First-principles data

Task: estimate the PET-OMAD-S (machine-learned potential) result for ZnTaSb2 in R3m, rhombohedral.
Answer: cell volume per atom 28.8 Å^3/atom

Task: estimate the GGA-PBE result for LaSc2BO6 in R32.
Answer: cell volume per atom 12.3 Å^3/atom

Task: estimate the PBE+D3(BJ) result for TaMo3S5Te3 in Pm.
Answer: cell volume per atom 20.0 Å^3/atom

Task: estimate the GGA-PBEsol result for ordered Hf0.25Zr0.75 in P-6m2, hexagonal.
Answer: cell volume per atom 22.3 Å^3/atom

Task: estimate the PET-OMAD-S (machine-learned potential) result for ordered Ga0.75Al0.25As in Cm, monoclinic.
Answer: cell volume per atom 22.8 Å^3/atom

Task: estimate the CHGNet 0.3.0 (machine-learned potential) result for YFeCu in Imma, orthorhombic (-2% biaxial strain in the (001) plane).
Answer: cell volume per atom 16.3 Å^3/atom

Q: What does PBE+D3(BJ) give for W2MoVS8 in Pmm2, orthorhombic (+1% uniaxial strain along [001])?
A: The cell volume per atom is 17.2 Å^3/atom.

Q: What does CHGNet 0.3.0+D3(BJ) (machine-learned potential) give for Mg2ZnO3 in Immm, orthorhombic?
A: The cell volume per atom is 9.5 Å^3/atom.

Task: estimate the PBE+U result for Be2CrO4 in Pbam.
Answer: cell volume per atom 9.4 Å^3/atom

Task: estimate the Stillinger-Weber (force field) result for ordered Cd0.5Hg0.5Se0.5Te0.5 in R3m, rhombohedral.
Answer: cell volume per atom 30.7 Å^3/atom

Q: What does GGA-PBE give for FeNi2 in Cmmm, orthorhombic?
A: The cell volume per atom is 11.2 Å^3/atom.

Q: What does GGA-PBEsol give for CSi9 in I-4m2, tetragonal?
A: The cell volume per atom is 17.8 Å^3/atom.

Task: estimate the PET-OMAD-S (machine-learned potential) result for ZnSiN2 in P3m1, trigonal.
Answer: cell volume per atom 10.5 Å^3/atom

Q: What does DFT-LDA give for AsB3O6 in C2, monoclinic (+3% uniaxial strain along [001])?
A: The cell volume per atom is 10.6 Å^3/atom.

Q: What does WC give for ordered Ba0.5Sr0.5TiO3 in Cm, monoclinic?
A: The cell volume per atom is 12.3 Å^3/atom.

Task: estimate the PET-OMAD-S (machine-learned potential) result for ZrTi2Zn2Sn2 in Fmmm, orthorhombic (-3% biaxial strain in the (010) plane).
Answer: cell volume per atom 17.1 Å^3/atom

Q: What does GGA-PBEsol give for BaAl2SnO6 in P4/mmm, tetragonal (at 8 GPa)?
A: The cell volume per atom is 10.2 Å^3/atom.

Q: What does PET-MAD-S 1.6+D3(BJ) (machine-learned potential) give for AgH4GaO4 in P2/m, monoclinic?
A: The cell volume per atom is 9.0 Å^3/atom.

Q: What does GGA-PBEsol give for BaRhAgAs2 in I-4m2 (+3% biaxial strain in the (001) plane)?
A: The cell volume per atom is 21.7 Å^3/atom.

Q: What does GGA-PBE give for Hf4C3N in R-3m, rhombohedral (-0.5% biaxial strain in the (0001) plane)?
A: The cell volume per atom is 12.3 Å^3/atom.

Task: estimate the GGA-PBE result for MnSe in R-3m (at 2 GPa).
Answer: cell volume per atom 19.1 Å^3/atom
When MnSe (P63mc) at ambient pressure is measured, the volume is 24.70 Å³/atom (diffraction).

Task: estimate the GGA-PBEsol result for α-Hf.
Answer: cell volume per atom 21.5 Å^3/atom
Experiment gives Hf (P63/mmc) a volume of 22.38 Å³/atom (diffraction).

Task: estimate the PBE+D3(BJ) result for In9Ga3Se6TeS5 in P31m, trigonal (-1% biaxial strain in the (0001) plane).
Answer: cell volume per atom 27.2 Å^3/atom

Q: What does GGA-PBEsol give for antifluorite Li2S in Fm-3m (+2% biaxial strain in the (001) plane)?
A: The cell volume per atom is 15.5 Å^3/atom.
As measured, unstrained Li2S (Fm-3m) has a volume of 15.62 Å³/atom (diffraction).

Q: What does GFN1-xTB (tight binding) give for wurtzite CuCl (+1% biaxial strain in the (0001) plane)?
A: The cell volume per atom is 21.1 Å^3/atom.
Measurements on unstrained CuCl (P63mc) find a volume of 21.25 Å³/atom (diffraction).

Task: estimate the r²SCAN result for defect chalcopyrite CdIn2Se4.
Answer: cell volume per atom 29.4 Å^3/atom

Task: estimate the PET-OMat-S (machine-learned potential) result for ordered W0.75Mo0.25O3 in Cm, monoclinic (+2.4% uniaxial strain along [100]).
Answer: cell volume per atom 14.5 Å^3/atom

Task: estimate the PET-OMat-S (machine-learned potential) result for ordered NbMo0.5W0.5Fe4 in P3m1, trigonal.
Answer: cell volume per atom 12.5 Å^3/atom

Task: estimate the PET-MAD-S 1.6+D3(BJ) (machine-learned potential) result for ordered MoS1.5Te0.5 in Imm2, orthorhombic (+1.6% uniaxial strain along [100]).
Answer: cell volume per atom 20.1 Å^3/atom

Task: estimate the GGA-PBE result for hcp In.
Answer: cell volume per atom 28.1 Å^3/atom
When In (I4/mmm) is measured, the volume is 26.02 Å³/atom (diffraction).

Q: What does GGA-PBEsol give for MgCdHgSe3 in P3m1 (+0.8% biaxial strain in the (11-20) plane)?
A: The cell volume per atom is 27.9 Å^3/atom.

Q: What does rev-vdW-DF2 give for ordered ZnSe0.5S0.5 in P-4m2, tetragonal?
A: The cell volume per atom is 21.7 Å^3/atom.